{"formula": "B2 YRh", "sg": "Pm-3m", "case": "at 2 GPa", "xc": "DFT (PBE)", "volume per atom [Å3/atom]": 19.9, "experimental value": "YRh (Pm-3m) at ambient pressure: volume = 19.77 Å³/atom (diffraction)"}
{"formula": "KHg", "sg": "P-1", "xc": "DFT (PBEsol)", "cell length a [Å]": 6.555, "lattice constant b [Å]": 6.689, "cell parameter along the c axis [Å]": 6.988, "volumetric mass density [g cm⁻³]": 5.554, "avg. NN distance rNN [Å]": 3.241, "shortest K–X distance (X in the first shell) [Å]": 3.476, "experimental value": "a = 6.59, b = 6.76, c = 7.06 Å (X-ray diffraction, on the paper's own axes), density = 5.47 g/cm³ (KHg type, triclinic)"}
{"formula": "RbCaInP2", "sg": "P-4m2", "case": "(001)-plane biaxial strain: -2.4%", "xc": "DFT (PBEsol)", "relative change in the (001) interplanar spacing [%]": 1.355}
{"formula": "TaMoS4", "sg": "P-6m2", "case": "-0.75% biaxial strain in the (0001) plane", "xc": "rev-vdW-DF2", "DOS within ~0.2 eV of EF [states/eV per atom]": 0.392}
{"formula": "InAlGa2S6", "sg": "Cm", "case": "+0.75% strain applied along the [010] axis", "xc": "DFT (PBEsol)", "calculated electronic band gap [eV]": 1.44}
{"formula": "CsAlSiO4", "sg": "P1", "xc": "DFT-LDA", "volume per atom [Å3/atom]": 15.3, "experimental value": "CsAlSiO4 (Pna21): volume = 16.22 Å³/atom (diffraction)"}
{"formula": "AgAl5Se8", "sg": "F-43m", "xc": "MACE-MPA-0+D3(BJ) (machine-learned potential)", "G_VRH [GPa]": 21.36, "Young's modulus (Voigt–Reuss–Hill average) [GPa]": 58.62, "elastic constant C11 [GPa]": 89.53, "elastic constant C12 [GPa]": 70.09, "elastic constant C44 [GPa]": 35.90, "ν_VRH": 0.372}
{"formula": "CaPbHf2O6", "sg": "P4/mmm", "xc": "MACE-MPA-0 (machine-learned potential)", "softest optical mode frequency at q = 0 (negative if unstable) [1/cm]": -139.4}
{"formula": "Ruddlesden-Popper Sr2SnO4", "sg": "I4/mmm", "case": "+1.6% biaxial strain in the (110) plane, other dimensions held", "xc": "HSE06@PBE", "calculated electronic band gap [eV]": 4.18, "experimental value": "unstrained Sr2SnO4 (Cmce): optical gap = 4.6 eV (roughly, at an unstated temperature, by optical absorption)"}
{"formula": "3R-copper indium oxide", "case": "+2.25% biaxial strain in (0001), no Poisson relaxation", "xc": "PET-OMAD-S (machine-learned potential)", "total energy per atom referenced to zero strain [meV/atom]": 10.41, "mean in-plane normal stress in the tension-positive convention [GPa]": 5.148}
{"formula": "Ca2ScVO6", "sg": "I4/m", "case": "(001)-plane biaxial strain: -2%", "xc": "DFT (PBE)", "remark": "doubtful", "orientationally averaged effective hole mass (harmonic average) [m_e]": 0.709}
{"formula": "Mn5FeSn2", "sg": "Amm2", "case": "at 15 GPa", "xc": "DFT (PBEsol)", "maximum distance from Sn to its first-shell neighbors [Å]": 2.642, "ΔV/V0 [%]": -6.860}
{"formula": "ZrSnSi2O8", "sg": "Immm", "xc": "PW91", "calculated lowest direct bandgap [eV]": 2.481}
{"formula": "TiTaNbC3", "sg": "P-3m1", "case": "P-3m1 chemical order, 33% hetero-pairs", "xc": "SCAN", "remark": "doubtful: it includes the strain energy of another functional's geometry", "configurational energy (P3m1 ordering taken as zero) [meV/atom]": 0.486}
{"formula": "Co2AlCu", "sg": "P-6m2", "xc": "MACE-MPA-0 (machine-learned potential)", "G_VRH [GPa]": 64.75, "Young's modulus (Voigt–Reuss–Hill average) [GPa]": 169.7, "elastic constant C11 [GPa]": 230.2, "elastic constant C12 [GPa]": 125.1, "elastic constant C13 [GPa]": 86.36, "elastic constant C33 [GPa]": 287.1}
{"formula": "CoNi3Si8", "sg": "P4/mmm", "xc": "MACE-MPA-0 (machine-learned potential)", "volume per atom [Å3/atom]": 13.3}